DFT results

| Crystal | Symmetry | Case | experiment | Method | Remark | Result |
|---|---|---|---|---|---|---|
| PtCo3Al4 | P4/mmm | - | - | r2SCAN | - | mean density of states in a window of roughly ±0.2 eV centred on E$_{F}$ 0.284 states/eV per atom |
| In$_{2}$AgNaS$_{2}$Te$_{2}$ | #5 | - | - | HSE06 | - | polycrystalline shear wave velocity 1.623 km s⁻¹; Debye temperature from elastic wave velocities 174.1 K |
| Mg$_{5}$CaP$_{4}$ | #164 | biaxially strained by +2.4% in the (0001) plane, cell otherwise fixed | - | PBEsol | - | lowest zone-centre optic mode frequency (negative when imaginary) 82.64 cm⁻¹; ε$_{∞}$ (isotropic average) 8.864; orientationally averaged refractive index in the long-wavelength limit 2.977; linear birefringence (e-ray index minus o-ray index) 0.087 |
| Pt$_{6}$VTa | #65 | +2.4% isotropic strain within the (001) plane | - | r2SCAN | - | lowest zone-centre optic mode frequency (negative when imaginary) 46.67 cm⁻¹ |
| W2ZnSi3 | P4mm | - | - | HSE03 | - | mean density of states in a window of roughly ±0.2 eV centred on E$_{F}$ 0.517 states/eV per atom |
| Ga$_{2}$S$_{2}$Te | #109 | - | - | PBEsol | - | incompressibility 28 GPa |
| AlNi$_{6}$Nb | #187 | - | - | PBEsol | - | E$_{form}$ -0.4 eV atom⁻¹ |
| V$_{2}$TaGe$_{6}$ | #21 | - | - | PET-OMat-S (machine-learned potential) | - | lowest zone-centre optic mode frequency (negative when imaginary) 101.6 cm⁻¹ |
| PdTl$_{2}$F$_{3}$Br | #38 | - | - | PBEsol | doubtful | ε$_{∞}$ (isotropic average) 4.254; orientationally averaged refractive index in the long-wavelength limit 2.062 |
| YSeI | #59 | biaxially strained by -3% in the (001) plane, cell otherwise fixed | - | HSE06+D3 | without LO-TO splitting | highest-frequency Γ mode without LO–TO splitting 240 cm⁻¹ |
| titanium arsenide | #187 | -2% isotropic strain within the (0001) plane | unstrained TiAs (P63/mmc): band gap 0 eV (metallic, no gap) | HSE06 | - | theoretical bandgap energy 0.0 eV |
| VSiO2 | R-3m | - | - | PBEsol | without LO-TO splitting | highest-frequency Γ mode without LO–TO splitting 648 cm⁻¹ |